## ordered SnZr0.5Hf0.5O3 (Pmm2, No. 25), on the lattice of Ge2ZrHfO6
rev-vdW-DF2 results
calculated Eg^dir: 1.960 eV

## MoAsF (R3m, No. 160), +0.75% uniaxial strain along [1-100]
DFT (LDA) results
calculated bandgap: 1.12 eV

## TiSnS3Te (P3m1, No. 156)
DFT (LDA) results
volume per atom: 21.8 Å³ per atom

## baddeleyite (zirconia), +1.5% uniaxial strain along [010]
AM05 results
average electron effective mass: 1.24 mₑ

## KBaCrO3 (Cmce, No. 64)
PBE+U results
volume per atom: 18.7 Å³ per atom

## InGa2NAs2 (P3m1, No. 156)
PET-OMAD-S (machine-learned potential) results
minimum optical phonon frequency ω_min at the Γ point (imaginary modes negative): 39.13 cm⁻¹

## CsCl-type AgLa (Pm-3m, No. 221), +2% biaxial strain in the (001) plane
DFT-PBEsol results
volume per atom: 26.5 Å³ per atom
lab value: unstrained AgLa (Pm-3m): volume 26.58 Å³/atom (diffraction)

## FeCo2Cu (P4/mmm)
DFT-r2SCAN results
density of states N(E) averaged over approximately EF ± 0.2 eV: 0.492 states/eV per atom
mean magnitude of the group velocity on the Fermi surface: 4.771 10⁵ m/s
electron spin polarization in an energy window around EF: -46.08 %
largest atomic spin magnetic moment: 2.902 μ_B

## ordered AlAs0.5P0.5 (P3m1, No. 156), +3% biaxial strain in the (10-10) plane
GFN1-xTB (tight binding) results
volume per atom: 22.3 Å³ per atom

## BAl5As6 (Pmm2)
DFT-PBEsol results
volume per atom: 21.2 Å³ per atom

## boron antimonide, 2D form
r2SCAN+D3(BJ) results
VBM depth below vacuum: 4.65 eV

## ordered In0.75Al0.25Sb (Pm, No. 6), +1% uniaxial strain along [100]
DFT-PBE results
calculated bandgap: 0.00 eV

## niobium-tin (Pm-3m, No. 221)
DFT-PBE results
ΔEf: -0.08 eV per atom
lab value: NbSn0.3333 (alloy, Pm-3n): formation enthalpy -21.59 kJ/mol (298 K, Knudsen effusion mass spectrometry at high temperature)

## LaYH6O6 (P-6)
MACE-MPA-0 (machine-learned potential) results
remark: doubtful: the cell is unstable against strain in DFT
second-order elastic constant C44: 2.27 GPa
Poisson's ratio (Voigt–Reuss–Hill average): 0.417

## MnZnF4 (I4_1/a, No. 88)
DFT-PBE results
remark: not the ground state
ΔEf: -2.29 eV per atom

## Hf2TiCN2 (Pm, No. 6)
DFT-PBEsol results
calculated density: 11.21 g/cm³
mean nearest-neighbour distance: 2.200 Å
a-axis length: 5.464 Å
unit-cell edge length b: 3.141 Å
unit-cell edge length c: 7.680 Å
β angle of the conventional unit cell: 90.40 deg